Simulation summary

Formula  Space group  Case  Method  Remark  Bulk modulus K [GPa]  observed
Zn2BVO6  R3  -  PET-OMat-S (machine-learned potential)  -  128  -
intermetallic Li$_{2}$NaPb  Fm-3m  -  MACE-MPA-0 (machine-learned potential)  -  29  -
titanium nickel silicide (TiNiSi$_{2}$)  P4/mmm  -  SevenNet-l3i5 (machine-learned potential)  -  128  -
SiC  P-6m2  started as P-6m2  GFN1-xTB (tight binding)  -  79  SiC (phase not stated): bulk modulus 230.2 GPa (Birch-Murnaghan fit to 68.4 GPa with K0' = 4, diamond anvil cell compression)
tantalum niobium carbide (Ta$_{4}$NbC$_{5}$)  P-6m2  -  DFT-PBEsol  -  305  -
Sn$_{3}$SSe$_{2}$  Immm  -  DFT-PBEsol  -  58  -
defect chalcopyrite CdIn$_{2}$Te$_{4}$  I-4  -  MACE-MPA-0 (machine-learned potential)  -  25  -
YHg  Pm-3m  on the lattice of CaHg  DFT-PBE  -  49  -
B1 RbF  -  -  DFT-PBE  -  25  bulk modulus 28 GPa (single crystal, from single-crystal elastic constants)
CsCl-type YZn  -  -  DFT (LDA)  -  74  bulk modulus 62 GPa
intermetallic RuGa  Pm-3m  in the unit cell of RuSi  DFT (r2SCAN)  -  340  -
c-HfO$_{2}$  -  -  DFT (r2SCAN)  -  278  HfO2 (PbCl2 type, Pnma): bulk modulus 340 GPa
SiPb  P6$_{3}$/mmc  -  SevenNet-l3i5 (machine-learned potential)  -  39  -
BaSnO2  P4mm  -  rVV10  -  53  -
rock-salt TaC  -  -  DFT (LDA)  -  366  bulk modulus 330 GPa
rock-salt ZrN  Fm-3m  -  DFT-PBE  -  252  bulk modulus 249 GPa (cubic rocksalt)
TiTaSi2  Pmm2  -  PET-OMat-S (machine-learned potential)  -  123  -
Cd$_{2}$STe  R3m  -  DFT-PBEsol  -  49  -
NbSiC$_{2}$  P6$_{3}$mc  -  PET-OMAD-S (machine-learned potential)  -  194  -
NaCl-type LaSe  -  -  DFT (LDA)  -  83  bulk modulus 74 GPa (powder, synchrotron X-ray diffraction in a diamond anvil cell)
rock-salt PbTe  Fm-3m  -  DFT-PBE  -  40  bulk modulus 41.1 GPa (single crystal, 303.2 K, from single-crystal elastic constants)
Mg$_{4}$GeSiO$_{8}$  F-43m  -  MACE-MPA-0+D3(BJ) (machine-learned potential)  -  164  -
HgZnTe2  R3m  on the lattice of CdZnTe2  PET-MAD-S 1.6 (machine-learned potential)  -  43  -
CaMnPBr  P4/mmm  -  MACE-MPA-0 (machine-learned potential)  not the ground state  47  -
1T-PdTe$_{2}$  -  -  PBE+D3(BJ)  -  73  bulk modulus 62.9 GPa (trigonal layered CdI2-type, powder, 300 K, high-pressure XRD)
TiSSe  P-3m1  -  rev-vdW-DF2  -  40  -
gallium tantalum carbide (GaTaC$_{2}$)  P6$_{3}$mc  -  PET-OMat-S+D3(BJ) (machine-learned potential)  -  159  -
MgCdSSe  R3m  -  DFT (LDA)  -  80  -
fcc Ir  -  -  DFT (r2SCAN)  -  379  bulk modulus 355 GPa (fcc, 300 K)
TiZrMoSi6  P2  -  PET-MAD-S 1.6 (machine-learned potential)  -  153  -
B2 MgPd  -  -  MACE-MPA-0 (machine-learned potential)  -  87  -
strontium lead hafnium oxide (SrPbHf$_{2}$O$_{6}$)  Pmm2  -  MACE-MPA-0 (machine-learned potential)  -  149  -